DFT results

B$_2$Mn$_2$Y (I4/mmm)
functional: MACE-MPA-0 (machine-learned potential)
remark: without LO-TO splitting
highest Γ-point phonon frequency: 451 cm-1

Hf3ZrO8 (Amm2), +1% biaxial strain in the (001) plane
functional: DFT (r2SCAN)
remark: without LO-TO splitting
highest Γ-point phonon frequency: 677 cm-1

Cr$_{11}$Si$_5$ (Pm$\bar{3}$m)
functional: MACE-MPA-0 (machine-learned potential)
remark: without LO-TO splitting
highest Γ-point phonon frequency: 359 cm-1

Fe4Pd4Pt5 (I4/m)
functional: PET-OMat-S (machine-learned potential)
remark: without LO-TO splitting
highest Γ-point phonon frequency: 218 cm-1

BaHSI (P63mc)
functional: DFT-PBEsol
remark: without LO-TO splitting
highest Γ-point phonon frequency: 2595 cm-1

URhGa5 (P4/mmm)
functional: MACE-MPA-0 (machine-learned potential)
remark: without LO-TO splitting
highest Γ-point phonon frequency: 242 cm-1

Sr3Sc2O6 (I4/mmm)
functional: MACE-MPA-0 (machine-learned potential)
remark: without LO-TO splitting
highest Γ-point phonon frequency: 659 cm-1

CaGeIn$_2$O$_6$ (R$\bar{3}$)
functional: MACE-MPA-0 (machine-learned potential)
remark: without LO-TO splitting
highest Γ-point phonon frequency: 560 cm-1

Ge$_2$PtSr (R$\bar{3}$m)
functional: MACE-MPA-0 (machine-learned potential)
remark: without LO-TO splitting
highest Γ-point phonon frequency: 165 cm-1

Mo$_5$Ti$_3$ (Pbam)
functional: EAM (force field)
remark: without LO-TO splitting
highest Γ-point phonon frequency: 301 cm-1

HfNbS$_6$Sn (R3)
functional: rVV10
remark: without LO-TO splitting
highest Γ-point phonon frequency: 338 cm-1

GdBi2O4Cl (P4/mmm)
functional: DFT (r2SCAN)
remark: without LO-TO splitting
highest Γ-point phonon frequency: 539 cm-1

Ba$_2$Mo$_2$NO$_5$ (P4/mmm)
functional: DFT-PBEsol
remark: without LO-TO splitting
highest Γ-point phonon frequency: 664 cm-1

Al$_4$GeNi$_5$ (P4/mmm)
functional: MACE-MPA-0 (machine-learned potential)
remark: without LO-TO splitting
highest Γ-point phonon frequency: 345 cm-1

SrAlGeH (P3m1), -1% biaxial strain in the (10-10) plane
functional: DFT (r2SCAN)
remark: without LO-TO splitting
highest Γ-point phonon frequency: 1315 cm-1
measured: unstrained SrAlGeH (P3m1): highest zone-centre phonon = 1220 cm⁻¹ (powder, FT-IR absorption in a KBr pellet)

As$_2$CdSn$_2$ (R$\bar{3}$m)
functional: PET-MAD-S 1.6 (machine-learned potential)
remark: without LO-TO splitting
highest Γ-point phonon frequency: 179 cm-1

Cd3Hg2S4Se (I-4m2)
functional: PET-OMat-S (machine-learned potential)
remark: without LO-TO splitting
highest Γ-point phonon frequency: 267 cm-1

Ac$_2$FeNaSe$_6$ (Fm$\bar{3}$m)
functional: DFT-PBEsol
remark: without LO-TO splitting
highest Γ-point phonon frequency: 316 cm-1

ScSeY (P4/nmm)
functional: DFT-PBEsol
remark: without LO-TO splitting
highest Γ-point phonon frequency: 299 cm-1

AlPd$_8$ (I4/mmm)
functional: DFT-PBEsol
remark: without LO-TO splitting
highest Γ-point phonon frequency: 238 cm-1

C$_5$H$_{10}$N$_2$Te$_2$ (C2/c)
functional: rVV10
remark: without LO-TO splitting
highest Γ-point phonon frequency: 3073 cm-1

C$_4$MoTa$_3$ (I4/mmm)
functional: PET-OMAD-S (machine-learned potential)
remark: without LO-TO splitting
highest Γ-point phonon frequency: 660 cm-1

FKO$_3$SiSr (P$\bar{6}$m2)
functional: DFT (LDA)
remark: without LO-TO splitting
highest Γ-point phonon frequency: 1132 cm-1

Co$_3$Pd$_2$Si$_5$ (C2/m)
functional: MACE-MPA-0 (machine-learned potential)
remark: without LO-TO splitting
highest Γ-point phonon frequency: 402 cm-1

As$_4$BIn$_4$P (Imm2)
functional: PET-MAD-S 1.6 (machine-learned potential)
remark: without LO-TO splitting
highest Γ-point phonon frequency: 527 cm-1

C$_{12}$H$_{16}$NiO$_2$S$_8$ (P$\bar{1}$)
functional: r2SCAN+D3(BJ)
remark: without LO-TO splitting
highest Γ-point phonon frequency: 3130 cm-1

Al$_3$Fe$_2$ (P$\bar{3}$m1)
functional: DFT (LDA)
remark: not the ground state; doubtful; without LO-TO splitting
highest Γ-point phonon frequency: 415 cm-1

AlCs$_2$H$_5$ (P4/mmm)
functional: SevenNet-l3i5 (machine-learned potential)
remark: without LO-TO splitting
highest Γ-point phonon frequency: 1358 cm-1

C4H10Cl2N6O4Zn (P21/c)
functional: DFT-PBEsol
remark: without LO-TO splitting
highest Γ-point phonon frequency: 3397 cm-1

CH$_4$ (I$\bar{4}$3m)
functional: rVV10
remark: without LO-TO splitting
highest Γ-point phonon frequency: 3064 cm-1

AgAl$_3$Mn$_2$ (P4/mmm)
functional: PET-OMat-S (machine-learned potential)
remark: without LO-TO splitting
highest Γ-point phonon frequency: 321 cm-1

Hf2Ni6B (Fm-3m)
functional: PET-OMat-S (machine-learned potential)
remark: without LO-TO splitting
highest Γ-point phonon frequency: 581 cm-1